Computed values

According to hybrid DFT (HSE06), monoclinic Sr2BiFeO6 (P2_1/c) has an electronic contribution to the dielectric constant of 5.20, a refractive index of 2.28, a birefringence Δn of 0.047, a sub-gap reflectivity R of 0.152 and an electronic polarizability of 18.5 Å³ per formula unit.
At the r2SCAN+U and HSE06 level, SrWF5 (C2/c) shows an electronic contribution to the dielectric constant of 2.16, an ionic contribution to the dielectric constant of 2.75, a refractive index of 1.47, a birefringence Δn of 0.020, a sub-gap reflectivity R of 0.036 and an electronic polarizability of 8.22 Å³ per formula unit.
According to hybrid DFT (HSE06), trigonal Yb2O2(CN2) (P-3m1) has an electronic contribution to the dielectric constant of 3.76, a refractive index of 1.94, a birefringence Δn of 0.302, a sub-gap reflectivity R of 0.102 and an electronic polarizability of 10.6 Å³ per formula unit.
According to r2SCAN+U and HSE06, trigonal TmCrTeO6 (P-31c) has an electronic contribution to the dielectric constant of 3.82, an ionic contribution to the dielectric constant of 7.83, a refractive index of 1.95, a birefringence Δn of 0.161, a sub-gap reflectivity R of 0.104 and an electronic polarizability of 12.4 Å³ per formula unit.
According to hybrid DFT (HSE06), monoclinic La4N2TeSe2 (C2/m) has an electronic contribution to the dielectric constant of 6.34, a refractive index of 2.52, a birefringence Δn of 0.125, a sub-gap reflectivity R of 0.186 and an electronic polarizability of 39.0 Å³ per formula unit.
According to DFT (r2SCAN), Ca2HfO4 (Pbam) has an electronic contribution to the dielectric constant of 3.74, an ionic contribution to the dielectric constant of 13.5, a refractive index of 1.93, a birefringence Δn of 0.081, a sub-gap reflectivity R of 0.101 and an electronic polarizability of 10.5 Å³ per formula unit.
At the DFT (r2SCAN) level, rhombohedral ZnTeF6 (R-3) shows an electronic contribution to the dielectric constant of 2.76, an ionic contribution to the dielectric constant of 9.26, a refractive index of 1.66, a birefringence Δn of 0.022, a sub-gap reflectivity R of 0.062 and an electronic polarizability of 10.1 Å³ per formula unit.
According to hybrid DFT (HSE06), WOBr4 (I4) has an electronic contribution to the dielectric constant of 5.40, a refractive index of 2.32, a birefringence Δn of 0.215, a sub-gap reflectivity R of 0.159 and an electronic polarizability of 22.3 Å³ per formula unit.
According to hybrid DFT (HSE06), β-GaS has an electronic contribution to the dielectric constant of 5.75, a refractive index of 2.40, a birefringence Δn of 0.327, a sub-gap reflectivity R of 0.169 and an electronic polarizability of 6.30 Å³ per formula unit. When it is measured, the electronic permittivity is 5.3 (hexagonal, along c) and the refractive index is 2.715 (at 633 nm).
According to r2SCAN+U and HSE06, orthorhombic CaVSb2O8 (Cmmm) has an electronic contribution to the dielectric constant of 4.40, an ionic contribution to the dielectric constant of 17.5, a refractive index of 2.10, a birefringence Δn of 0.206, a sub-gap reflectivity R of 0.126 and an electronic polarizability of 18.0 Å³ per formula unit.
At the DFT (r2SCAN) level, orthorhombic GaVO4 (Pnc2) shows an electronic contribution to the dielectric constant of 6.23, an ionic contribution to the dielectric constant of 20.4, a refractive index of 2.50, a birefringence Δn of 0.286, a sub-gap reflectivity R of 0.183 and an electronic polarizability of 8.88 Å³ per formula unit.
At the hybrid DFT (HSE06) level, triclinic C16H20MnN8O6 (P-1) shows an electronic contribution to the dielectric constant of 2.85, a refractive index of 1.69, a birefringence Δn of 0.362, a sub-gap reflectivity R of 0.066 and an electronic polarizability of 42.3 Å³ per formula unit.
According to hybrid DFT (HSE06), hexagonal BaNb4O11 (P6_322) has an electronic contribution to the dielectric constant of 5.18, a refractive index of 2.28, a birefringence Δn of 0.084, a sub-gap reflectivity R of 0.152 and an electronic polarizability of 30.1 Å³ per formula unit.
At the hybrid DFT (HSE06) level, MgAl2O4 (P3m1) shows an electronic contribution to the dielectric constant of 2.88, a refractive index of 1.70, a birefringence Δn of 0.003, a sub-gap reflectivity R of 0.067 and an electronic polarizability of 6.07 Å³ per formula unit. When MgAl2O4 (Fd-3m) is measured, the electronic permittivity is 2.77 (300 K, infrared reflectance) and the refractive index is 1.72 (mean index).
At the r2SCAN and r2SCAN+rVV10 level, hexagonal Ba2Ag2AsP (P-6m2) shows an electronic contribution to the dielectric constant of 11.6, an ionic contribution to the dielectric constant of 10.1, a refractive index of 3.40, a birefringence Δn of 0.816, a sub-gap reflectivity R of 0.298 and an electronic polarizability of 29.6 Å³ per formula unit.
At the hybrid DFT (HSE06) level, rhombohedral CrWF6 (R-3) shows an electronic contribution to the dielectric constant of 2.77, a refractive index of 1.66, a birefringence Δn of 0.041, a sub-gap reflectivity R of 0.062 and an electronic polarizability of 9.14 Å³ per formula unit.
At the hybrid DFT (HSE06) level, hexagonal AgCuAl2O4 (P-6m2) shows an electronic contribution to the dielectric constant of 4.73, a refractive index of 2.18, a birefringence Δn of 0.176, a sub-gap reflectivity R of 0.137 and an electronic polarizability of 11.1 Å³ per formula unit.
At the hybrid DFT (HSE06) level, rhombohedral LuBi3O6 (R-3) shows an electronic contribution to the dielectric constant of 4.88, a refractive index of 2.21, a birefringence Δn of 0.092, a sub-gap reflectivity R of 0.142 and an electronic polarizability of 22.7 Å³ per formula unit.
According to hybrid DFT (HSE06), PbCu3V2O8Cl2 (Ibam) has an electronic contribution to the dielectric constant of 4.41, a refractive index of 2.10, a birefringence Δn of 0.131, a sub-gap reflectivity R of 0.126 and an electronic polarizability of 29.3 Å³ per formula unit. Experimentally, it has a refractive index of 2.29 (leningradite, single crystal, at 589 nm, middle principal value).
According to hybrid DFT (HSE06), tetragonal Ba3Hf2O7 (I4/mmm) has an electronic contribution to the dielectric constant of 3.94, a refractive index of 1.98, a birefringence Δn of 0.010, a sub-gap reflectivity R of 0.109 and an electronic polarizability of 22.4 Å³ per formula unit.
According to r2SCAN and r2SCAN+rVV10, monoclinic C7H3N2O6Rb (C2/c) has an electronic contribution to the dielectric constant of 2.68, an ionic contribution to the dielectric constant of 1.35, a refractive index of 1.64, a birefringence Δn of 0.322, a sub-gap reflectivity R of 0.058 and an electronic polarizability of 19.5 Å³ per formula unit.
At the r2SCAN and r2SCAN+rVV10 level, InPSeS3 (P1) shows an electronic contribution to the dielectric constant of 5.63, an ionic contribution to the dielectric constant of 3.35, a refractive index of 2.37, a birefringence Δn of 0.105, a sub-gap reflectivity R of 0.166 and an electronic polarizability of 21.7 Å³ per formula unit.
According to hybrid DFT (HSE06), monoclinic SrMoF7 (P2_1) has an electronic contribution to the dielectric constant of 2.50, a refractive index of 1.58, a birefringence Δn of 0.038, a sub-gap reflectivity R of 0.051 and an electronic polarizability of 9.26 Å³ per formula unit.
At the DFT (r2SCAN) level, trigonal AgScS2 (P-3m1) shows an electronic contribution to the dielectric constant of 8.91, an ionic contribution to the dielectric constant of 16.4, a refractive index of 2.99, a birefringence Δn of 0.040, a sub-gap reflectivity R of 0.248 and an electronic polarizability of 13.3 Å³ per formula unit.